Calculated properties

* VMoO5 (P4/n, no. 85): r2SCANh V spin moment 0.66 μB [observed: ordered moment = 0.41 μB (for V, 2 K, neutron powder diffraction)]
* lacunar spinel GaV4Se8 (F-43m, no. 216): vdW-DF3-opt2 V spin moment 1.15 μB